[r2SCAN+rVV10] potassium lead rhodium chloride KPbRhCl6 (P-31c): cell volume per atom = 28.3 Å3/atom
[r2SCAN+U] K2Mn2(P2O7)F2 (Pbcn): cell volume per atom = 13.8 Å3/atom; vs measured: volume 13.85 Å³/atom (diffraction)
[r2SCAN] Ta4AlC2As (P-6m2): cell volume per atom = 14.3 Å3/atom
[r2SCAN] intermetallic Hf3Ti2Sn (Cmmm): cell volume per atom = 20.5 Å3/atom
[r2SCAN+U] cesium cobalt rhodium fluoride CsCoRhF6 (Imma): cell volume per atom = 15.9 Å3/atom
[r2SCAN+rVV10] lead scandium aluminum selenide Pb2ScAlSe5 (Cmc21): cell volume per atom = 25.6 Å3/atom
[r2SCAN] MgGa3 (Pmm2): cell volume per atom = 18.3 Å3/atom
[r2SCAN+rVV10] C18H11O7PRe2 (P-1): cell volume per atom = 12.2 Å3/atom
[r2SCAN] Hf3Fe8In (R3m): cell volume per atom = 14.4 Å3/atom
[r2SCAN+U] strontium manganese palladium oxide Sr2MnPdO6 (R-3m): cell volume per atom = 12.4 Å3/atom
[r2SCAN+rVV10] strontium gold telluride SrAu2Te2 (I41/amd): cell volume per atom = 31.3 Å3/atom
[r2SCAN] intermetallic Y5Zn2Ga (I4/mcm): cell volume per atom = 25.7 Å3/atom
[r2SCAN] intermetallic LaScAgGa (F-43m): cell volume per atom = 23.7 Å3/atom
[r2SCAN] intermetallic Cu2Au3Ga2 (C2/m): cell volume per atom = 15.5 Å3/atom
[r2SCAN] ordered Hf2.5Ti0.5Zn2 (P4/mmm): cell volume per atom = 18.2 Å3/atom
[r2SCAN+rVV10] K4MnSc3Te8 (R-3m): cell volume per atom = 31.6 Å3/atom